Computed values

Se3W (space group No. 12) by PBEsol → density 7.767 g/cm³, mean distance to the nearest neighbour 2.467 Å, lattice constant a 9.148 Å, lattice constant b 8.713 Å, lattice constant c 5.897 Å, β of the conventional cell 130.1 °
GaSe (space group No. 216) by vdW-DF-C09 → energy of formation -0.21 eV per atom [experiment: GaSe (P-6m2): formation enthalpy = -159 kJ/mol, or -0.824 eV/atom (298 K)]